Task: estimate the PBE result for Ag2Ba9S8 [R-3m].
Answer: calculated Eg (direct) 0.45 eV

Task: estimate the r2SCAN+rVV10 result for hexagonal PaRhP [P63/mmc, #194].
Answer: enthalpy of formation -1.25 eV atom⁻¹

Q: What does PBE give for rhombohedral CaUIr2 [R-3m, #166]?
A: The average volume per atom is 22.2 Å3/atom.

Q: What does PBE give for orthorhombic K2Ni3As4 [Fmmm, #69]?
A: The average volume per atom is 23.2 Å3/atom.

Task: estimate the r2SCAN result for orthorhombic Er7Os2Po2 [Imm2, #44].
Answer: density 11.12 g cm⁻³ and density of states at the Fermi level 0.475 per eV per atom

Task: estimate the r2SCAN result for orthorhombic BaTeSe [Ima2, #46].
Answer: average volume per atom 35.5 Å3/atom

Q: What does r2SCAN give for rhombohedral Co2Mn3O8 [R-3m, #166]?
A: The average volume per atom is 10.2 Å3/atom.
In the lab, Co2Mn3O8 (Pmn21) shows a volume of 10.16 Å³/atom (diffraction).

Q: What does r2SCAN give for monoclinic Sc6BeP [P21/m, #11]?
A: The average volume per atom is 20.9 Å3/atom.

Q: What does HSE06 give for monoclinic Dy4N2Se3 [C2/m, #12] (remark: 4f levels left out)?
A: The calculated band-gap energy is 2.22 eV.

Q: What does HSE06 give for AcNbO4 [I41/a]?
A: The calculated Eg (direct) is 6.07 eV.

Q: What does r2SCAN+rVV10 give for monoclinic Ni2PdBr6 [P2/m, #10] (remark: the magnetic order is undecided)?
A: The magnetization M is 0.44 μB per atom.

Q: What does r2SCAN give for Li2CrTiO4 [Imma]?
A: The enthalpy of formation is -2.62 eV atom⁻¹.

Task: estimate the r2SCAN+U result for rhombohedral Li2MgMn3O8 [R-3m, #166].
Answer: density 4.00 g cm⁻³

Q: What does PBE give for cubic ordered Ba0.5Sr0.5O3 [Pm-3, #200]?
A: The enthalpy of formation is -1.40 eV atom⁻¹.

Q: What does r2SCAN give for hexagonal MoB2 [P63/mmc, #194] (no spin)?
A: The bulk elastic modulus is 295 GPa.
Experiment gives MoB2 (R-3m) a bulk modulus of 314 GPa (powder, synchrotron XRD in diamond anvil cell to 24.1 GPa).

Q: What does r2SCAN give for tetragonal NbPtIn [P4/nmm, #129]?
A: The magnetization M is 0.00 μB per atom.

Task: estimate the r2SCAN result for monoclinic Co2WSi [Cm, #8].
Answer: magnetization M 0.27 μB per atom

Q: What does r2SCAN+U give for Lu5Cr3O12 [P1]?
A: The density is 8.28 g cm⁻³ and the decomposition energy (negative if stable) is 59 meV/atom.

Q: What does HSE06 give for monoclinic CsPO3 [P21/c, #14]?
A: The calculated Eg (direct) is 7.13 eV.

Q: What does r2SCAN+rVV10 give for monoclinic BaPbP2Se6 [Pc, #7]?
A: The enthalpy of formation is -0.81 eV atom⁻¹.

Q: What does HSE06 give for rhombohedral K4Ag2Te [R-3m, #166]?
A: The average volume per atom is 44.3 Å3/atom.

Q: What does r2SCAN give for Rb3(BF4)F2 [P-421m]?
A: The enthalpy of formation is -2.91 eV atom⁻¹.

Q: What does r2SCAN+U give for tetragonal Cs2LiFeO4 [I-4, #82]?
A: The enthalpy of formation is -1.54 eV atom⁻¹.

Q: What does r2SCAN give for orthorhombic RuI2F2 [Cmmm, #65]?
A: The enthalpy of formation is -1.07 eV atom⁻¹.

Q: What does r2SCAN give for K3HS2O8 [C2/c]?
A: The density is 2.62 g cm⁻³, the decomposition energy (negative if stable) is 0 meV/atom and the cohesive energy (E_coh) is 4.25 eV atom⁻¹.
In experiments on it, the density is 2.59 g/cm³ (monoclinic).

Task: estimate the HSE06 result for tetragonal Li6CS [P4/mmm, #123].
Answer: calculated Eg (direct) 2.26 eV

Task: estimate the a learned potential, harmonic, on a structure that the potential relaxed and DFT didn't result for tetragonal BaMg5Sb4 [I-4m2, #119] (element: Ba).
Answer: lowest Γ-point optical phonon frequency from a machine-learned potential (negative if imaginary) 29 cm^-1, MLIP highest zone-center phonon frequency without the non-analytical correction 295 cm^-1, lowest cell-doubling zone-boundary phonon frequency (MLIP, imaginary modes shown as negative) 16 cm^-1, frequency of the most unstable phonon mode with a machine-learned interatomic potential (negative, or 0 if all modes are stable) 0 cm^-1, MLIP maximum phonon frequency 317 cm^-1 and ⟨ωph⟩ (ML potential) 154 cm^-1

Q: What does r2SCAN+rVV10 give for tetragonal LiAlSnSe4 [I-4, #82]?
A: The enthalpy of formation is -0.87 eV atom⁻¹.

Q: What does optB86b-vdW give for monoclinic P2S2I4 [C2/m, #12]?
A: The density is 3.88 g cm⁻³ and the decomposition energy (negative if stable) is 42 meV/atom.

Q: What does r2SCANh give for SrAl2Te4 [I422]?
A: The calculated Eg (direct) is 2.51 eV and the density is 4.58 g cm⁻³.

Q: What does r2SCAN give for monoclinic RbMnS2 [C2/c, #15]?
A: The enthalpy of formation is -1.15 eV atom⁻¹.

Task: estimate the r2SCAN+rVV10 result for hexagonal CsYO2 [P63/mmc, #194].
Answer: bulk elastic modulus 90 GPa